DFT results

Compound  Symmetry  Case  Theory  Remark  Result  measured
ordered InSe0.5S0.5  R3m  -  HSEsol  -  theoretical band gap 1.5 eV  -
AlTaB4  P6/mmm  -  r²SCAN+rVV10  -  rigidity modulus 189 GPa; Young's modulus 450 GPa  -
columbite-type V2CdO6  -  -  Meep, on r²SCAN+U with the gap of HSE06  -  polarization extinction ratio (PER) of the wire grid at 248 nm 48.2 dB; transmission of the wire grid at 248 nm 40 %  -
TaAuO3  P2/m  -  r²SCAN+rVV10  -  ρ 9.92 g/cc; E_coh per atom 6.20 eV atom⁻¹  -
Pd4Lu5La3 (010)  Pm  -  DFT (r2SCAN)  -  surface formation energy 1.1 J m⁻²  -
rutile CrO2  P42/mnm  double counting: following, bands: r2scan, kelvin: 600  r²SCAN+DMFT at 600 K, paramagnetic, with an assumed rate for phonons  -  dc resistivity ρ at T = 600 K (DMFT) 542 uOhm cm; Seebeck coefficient S at T = 600 K from dynamical mean-field theory 11 μV K⁻¹  -
CrAcO3  Pm-3m  -  DFT (r2SCAN)  -  net magnetic moment μ 0.0 μB/atom  -
Hf2OS3  P21/m  -  r²SCAN+rVV10  -  rigidity modulus 31 GPa; Young's modulus 80 GPa  -
Pt3S2  Cmmm  -  r²SCAN+rVV10  -  rigidity modulus 23 GPa; Young's modulus 66 GPa  -
Os2W2N  R-3m  -  vdW-DF-cx  -  theoretical band gap 0.0 eV  -
ordered W0.5Mo0.5O2  Cmmm  temperature: 300, mass of: W, mass: 96.0  Boltzmann equation in r²SCAN+U, with W's mass set to 96  without scattering by spins  Tr(κ_ph)/3 at T = 300 K from the phonon Boltzmann equation at the r2SCAN+U level, with one atomic species assigned a different mass 42.43 W/m·K; lattice thermal conductivity along the most conductive direction at 300 K from the Boltzmann transport equation (r2SCAN+U, atomic mass of one element changed) 66.26 W/m·K; lowest directional κ_L at 300 K (r2SCAN+U, phonon BTE, one element's mass altered) 30.48 W/m·K; lattice thermal conductivity anisotropy ratio κ_max/κ_min at 300 K (BTE, r2SCAN+U, one element's mass changed) 2.17; average κ_L without isotope scattering at 300 K (r2SCAN+U BTE, one element's mass changed) 44.02 W/m·K; κ_L along a at 300 K (r2SCAN+U BTE, one element's mass changed) 30.48 W/m·K  -
ordered ZnTe0.75S0.25 (120)  Pmc21  -  DFT (r2SCAN)  -  surface formation energy 0.3 J m⁻²  -
ordered CuGa0.75Al0.25Se2  P-4  -  DFT (r2SCAN)  -  ρ 5.35 g/cc; E_hull (compound itself excluded from the hull) 1 meV atom⁻¹; E_coh per atom 3.61 eV atom⁻¹  -
VOF3  I41/a  -  DD-r²SCANH  -  DD-r2SCANH minimum direct gap minus fundamental gap 0.00 eV  -
baddeleyite-type NbON  P21/c  -  an optimally tuned hybrid with spin-orbit coupling  -  theoretical band gap 2.4 eV  NbON (P21/c): band gap = 2.1 eV (film)
W3Ta2Ge2Si8  P4/nmm  -  r²SCAN+rVV10  -  net magnetic moment μ 0.0 μB/atom  -
CrYGeO5  Pbam  -  r²SCAN+U  -  net magnetic moment μ 0.0 μB/atom  -
BeZnSb4  P41  temperature: 600, bands: hse06, carriers: electrons, doping: 19  r²SCAN's bands fitted to HSE06's (with spin-orbit coupling)  -  HSE06 band gap of the underlying bands, including spin–orbit coupling 1.07 eV  -
VTaCu2Ag2Cs2Te8  P21  -  r²SCAN+rVV10, from the elastic constants  -  polycrystalline longitudinal sound velocity 2.33 km/s; polycrystalline shear wave velocity v_s 1.27 km/s; Debye temperature θ_D calculated from elastic constants 130 K  -
In8As2Se9  P3  -  r²SCAN+rVV10  -  theoretical band gap 0.5 eV  -
IrSiSe3  P-31m  -  r²SCAN+rVV10  -  rigidity modulus 17 GPa; Young's modulus 45 GPa  -
ThBeO3  Pm-3m  -  hybrid DFT (HSE06)  -  net magnetic moment μ 0.0 μB/atom  -
AlGa2N3  P3m1  -  DFT (r2SCAN)  -  rigidity modulus 118 GPa; Young's modulus 297 GPa  -
Rh3Bi3O11  Pn-3  -  DFT-PBEsol  -  rigidity modulus 62 GPa; Young's modulus 164 GPa  -
ordered Zr0.75Ti0.25Ta4N6  P312  -  DFT (r2SCAN)  -  rigidity modulus 197 GPa; Young's modulus 483 GPa  -
Nb2AlO6  P42/mnm  -  DFT (r2SCAN)  -  ρ 5.31 g/cc; E_hull (compound itself excluded from the hull) 29 meV atom⁻¹; E_coh per atom 6.68 eV atom⁻¹  -
La2InH  P4/nmm  spin-orbit: if heavy  r²SCAN with the coupling to phonons  relaxed again to a volume 9% larger than its try's  Sommerfeld coefficient γ (r2SCAN, SOC-corrected where applicable) 4.20 mJ/(mol K²)  -
Fe3RhO6  R3  -  r²SCAN+U  -  volume per atom 10 Å³ per atom  -
Ti2MgN3  C2/m  -  DFT (r2SCAN)  -  rigidity modulus 192 GPa; Young's modulus 457 GPa  -
LiBC  P63/mmc  -  r²SCAN+rVV10  -  volume per atom 8 Å³ per atom  -
Ti4SiAs3  P-6m2  -  DFT (r2SCAN)  -  volume per atom 17 Å³ per atom  -
W4PbO12  Im-3m  -  DFT (r2SCAN)  -  net magnetic moment μ 0.0 μB/atom  -